{"compound": "trigonal AuCu₂Sn", "space_group": "P3m1, trigonal", "method": "r2SCAN", "density of states within about 0.2 eV of the Fermi level [states/eV per atom]": 0.351, "mean Fermi velocity [10⁵ m/s]": 9.397, "elastic constant C11 [GPa]": 98.85, "elastic constant C12 [GPa]": 97.18, "elastic constant C13 [GPa]": 94.41, "elastic constant C33 [GPa]": 122.9}
{"compound": "orthorhombic FeRhPt₄", "space_group": "Amm2, orthorhombic", "system": "keeping the FeRhNi₄ lattice", "method": "LDA", "density of states within about 0.2 eV of the Fermi level [states/eV per atom]": 1.165, "spin polarisation near the Fermi level [%]": 20.31, "largest spin moment on one atom [μB]": 2.180}
{"compound": "hexagonal Ni₂Ge", "space_group": "P6̄2m, hexagonal", "method": "HSE06", "density of states within about 0.2 eV of the Fermi level [states/eV per atom]": 0.214}
{"compound": "monoclinic Pt₂S₂SeTe", "space_group": "Pm, monoclinic", "system": "applied [010]–[100] shear of +2.25%", "method": "optB88-vdW", "density of states within about 0.2 eV of the Fermi level [states/eV per atom]": 0.193, "energy relative to the unstrained cell [meV/atom]": 0.929, "shear stress [GPa]": 0.604}
{"compound": "tetragonal ZrAu₅Sb", "space_group": "P4/mmm, tetragonal", "system": "keeping the ZrPt₅Sb lattice", "method": "HSE06", "density of states within about 0.2 eV of the Fermi level [states/eV per atom]": 0.355}
{"compound": "CuSn2", "space_group": "I4/mcm", "system": "on the lattice of AgSn2", "method": "WC", "density of states within about 0.2 eV of the Fermi level [states/eV per atom]": 0.437}
{"compound": "hexagonal HfAg₅", "space_group": "P6̄2m, hexagonal", "method": "WC", "density of states within about 0.2 eV of the Fermi level [states/eV per atom]": 0.619}
{"compound": "ThCr2Si2-type LaCo₂P₂", "space_group": "I4/mmm, tetragonal", "system": "pressurized to 6 GPa", "method": "WC", "density of states within about 0.2 eV of the Fermi level [states/eV per atom]": 0.650, "spin polarisation near the Fermi level [%]": 28.39, "largest spin moment on one atom [μB]": 0.503, "measured": "LaCo2P2 (I4/mmm) at ambient pressure: ordered moment = 0.46 μB (single crystal, for Co, 2 K, spontaneous magnetisation per Co)"}
{"compound": "ZrMo2SiC4", "space_group": "P3m1", "method": "r2SCAN-L", "density of states within about 0.2 eV of the Fermi level [states/eV per atom]": 0.340}
{"compound": "orthorhombic In₂GaBBi₂Sb₂", "space_group": "Pmm2, orthorhombic", "method": "PBEsol", "density of states within about 0.2 eV of the Fermi level [states/eV per atom]": 0.141, "shear modulus (Hill average) [GPa]": 20.02, "Young's modulus (Hill average) [GPa]": 52.58, "Poisson's ratio (Hill average)": 0.313, "longitudinal speed of sound in a polycrystal [km/s]": 3.303, "transverse speed of sound in a polycrystal [km/s]": 1.722}
{"compound": "tetragonal Mg₂ZnNi", "space_group": "P4/mmm, tetragonal", "method": "rMS-RPBEl", "density of states within about 0.2 eV of the Fermi level [states/eV per atom]": 0.409}
{"compound": "Cu5Al", "space_group": "F-43m", "method": "r2SCAN", "density of states within about 0.2 eV of the Fermi level [states/eV per atom]": 0.438, "Drude plasma energy (mean over directions) [eV]": 7.823, "resistivity times mean free path, ρλ (mean over directions) [10⁻¹⁶ Ω m²]": 7.375}
{"compound": "HfFeGa5", "space_group": "P4/mmm", "method": "vdW-DF-cx", "density of states within about 0.2 eV of the Fermi level [states/eV per atom]": 0.382}
{"compound": "trigonal In₄NPAs₂", "space_group": "P3m1, trigonal", "method": "MN15-L", "density of states within about 0.2 eV of the Fermi level [states/eV per atom]": 0.085}
{"compound": "Ta2AlC MAX phase", "space_group": "P63/mmc", "system": "+2.4% biaxial strain in the (10-10) plane, other dimensions held", "method": "r2SCAN+SOC", "density of states within about 0.2 eV of the Fermi level [states/eV per atom]": 0.356, "energy relative to the unstrained cell [meV/atom]": 23.46, "mean in-plane stress, positive in tension [GPa]": 10.38}
{"compound": "alpha-SnO", "space_group": "P4/nmm, tetragonal", "system": "-2% [110] uniaxial strain", "method": "r2SCAN+D3(BJ)", "density of states within about 0.2 eV of the Fermi level [states/eV per atom]": 0.037, "energy relative to the unstrained cell [meV/atom]": 4.217, "uniaxial stress, positive in tension [GPa]": -3.951}
{"compound": "tetragonal Sc₂SbSe", "space_group": "P4/mmm, tetragonal", "method": "r2SCAN", "density of states within about 0.2 eV of the Fermi level [states/eV per atom]": 0.459, "mean Fermi velocity [10⁵ m/s]": 5.464}
{"compound": "NbAl5", "space_group": "Amm2", "method": "LDA", "density of states within about 0.2 eV of the Fermi level [states/eV per atom]": 0.383}
{"compound": "tetragonal Ta₃Pd₂Zn", "space_group": "P4mm, tetragonal", "system": "keeping the Zr₃Pd₂Zn lattice", "method": "PBEsol+SOC", "density of states within about 0.2 eV of the Fermi level [states/eV per atom]": 0.789}
{"compound": "Cr2Ni", "space_group": "Fd-3m", "system": "on the lattice of Cr2Ir", "method": "LDA (VWN)", "density of states within about 0.2 eV of the Fermi level [states/eV per atom]": 1.064, "largest spin moment on one atom [μB]": 0.000}
{"compound": "tetragonal ZrZnGa₂", "space_group": "P4/mmm, tetragonal", "method": "LDA", "density of states within about 0.2 eV of the Fermi level [states/eV per atom]": 0.268, "mean Fermi velocity [10⁵ m/s]": 8.358}
{"compound": "orthorhombic ReFeB₂", "space_group": "Amm2, orthorhombic", "system": "keeping the MnFeB₂ lattice", "method": "r2SCAN", "density of states within about 0.2 eV of the Fermi level [states/eV per atom]": 0.423, "mean Fermi velocity [10⁵ m/s]": 4.387, "spin polarisation near the Fermi level [%]": -37.14, "largest spin moment on one atom [μB]": 1.850}
{"compound": "tetragonal V₄RhAu₃", "space_group": "I4/mmm, tetragonal", "system": "keeping the Ta₄RhAu₃ lattice", "method": "HSE12", "remark": "doubtful: the cells may be in different spin or electronic states, so their differences needn't come from the stated change", "density of states within about 0.2 eV of the Fermi level [states/eV per atom]": 0.251}
{"compound": "tetragonal Sr₂NbO₄", "space_group": "I4/mmm, tetragonal", "method": "HSEsol", "density of states within about 0.2 eV of the Fermi level [states/eV per atom]": 0.271}
{"compound": "rhombohedral LaScS₂", "space_group": "R3m, rhombohedral", "system": "keeping the LaYS₂ lattice", "method": "LDA (VWN)", "density of states within about 0.2 eV of the Fermi level [states/eV per atom]": 0.423}
{"compound": "Ta2NbWC2", "space_group": "P3m1", "method": "LDA (VWN)", "density of states within about 0.2 eV of the Fermi level [states/eV per atom]": 0.329}
{"compound": "Mo2Ru4AgAl", "space_group": "R-3m", "system": "-3.6% uniaxial strain along [0001]", "method": "LDA", "density of states within about 0.2 eV of the Fermi level [states/eV per atom]": 0.344, "energy relative to the unstrained cell [meV/atom]": 20.15, "uniaxial stress, positive in tension [GPa]": -13.09}
{"compound": "tetragonal LaAl", "space_group": "I4/mmm, tetragonal", "method": "PBEsol", "density of states within about 0.2 eV of the Fermi level [states/eV per atom]": 0.973}
{"compound": "hexagonal TiPdGe", "space_group": "P6̄2m, hexagonal", "method": "rev-vdW-DF2", "density of states within about 0.2 eV of the Fermi level [states/eV per atom]": 0.537}
{"compound": "tetragonal Hf₄RhIn", "space_group": "P4/mmm, tetragonal", "system": "-1.2% biaxial strain parallel to (001)", "method": "HSE06", "density of states within about 0.2 eV of the Fermi level [states/eV per atom]": 0.468, "energy relative to the unstrained cell [meV/atom]": 1.062, "mean in-plane stress, positive in tension [GPa]": -0.656}
{"compound": "Ta2Ru2VN5", "space_group": "P-6m2", "method": "HSE06", "density of states within about 0.2 eV of the Fermi level [states/eV per atom]": 0.509}
{"compound": "tetragonal SrGa₃Al₄", "space_group": "P4/mmm, tetragonal", "method": "HSE12", "density of states within about 0.2 eV of the Fermi level [states/eV per atom]": 0.194}